DFT results

compound  symmetry  system  functional  calculated band gap [eV]  expt.
In2Al2Ga4As5N3  #6  -  r2SCAN  0.0  -
marcasite FeTe2  #58  (001) slab, 9.6 Å film  optB88-vdW  0.0  bulk FeTe2 (Pnnm): band gap = 0.35 eV (electrical transport)